With r²SCAN, we obtain for cubic ZrHfSrBaO$_6$ (F-43m) a volumetric mass density of 6.825 g/cm³, a mean NN distance of 2.244 Å, a cell parameter a of 8.315 Å and a mean distance d$_{avg}$ of the 6 nearest atoms from the Zr site of 2.090 Å.
Experiment gives PbCsCl3 (Pnma) a density of 4.24 g/cm³ (orthorhombic, 298 K) and a = 7.914 Å (powder XRD, on the paper's own axes). Calculations on orthorhombic PbCsCl$_3$ (Pnma) with LDA yield a volumetric mass density of 4.908 g/cm³, a mean NN distance of 2.902 Å, a cell parameter a of 8.938 Å, a cell length b of 4.341 Å, a lattice parameter c of 15.57 Å and a mean radius of the first coordination shell around the chlorine site of 2.870 Å.